- manganite (MnO(OH)), pH: 7: a Pourbaix diagram (r2SCAN+rVV10, with tabulated energies of ions and oxides) Pourbaix decomposition energy at pH 7 and 1.23 V 0.03 eV atom⁻¹, atomic fraction lost to dissolution or gas evolution at pH 7 and 1.23 V (excluding O and H) 0.0 %, Pilling–Bedworth ratio for the O-containing solids formed at pH 7 and 1.23 V 0.8
- NaLuO2 (R-3m, no. 166): r²SCAN D_calc 7.31 g/cm3, cohesive energy (E_coh) 5.83 eV atom⁻¹
- BaMo3Te3 (P6_3/m, no. 176): r2SCAN+rVV10 volume per atom 25.9 Å3/atom
- Cs2NiO3 (C2/m, no. 12): r2SCAN+rVV10 energy gain of the FM state over the most stable alternative spin configuration -3 meV per magnetic atom
- ZrPd4Cd3 (Im-3m, no. 229): r²SCAN net spin moment 0.00 μB/atom
- SrBe3O4 (P-62c, no. 190): an optimally tuned hybrid (PBE-based) tuned SR EXX fraction 32.2 %, quadratic spread of the Wannier function used to tune the functional 1.14 Å²
- Hf3TiO4 (P-6m2, no. 187): r²SCAN formation energy -2.47 eV atom⁻¹
- BiCdSe2Br (C2/m): r2SCAN+rVV10 volume per atom 27.2 Å3/atom; vs measured: BiCdSe2Br (Pnma): volume = 27.14 Å³/atom (293 K, diffraction)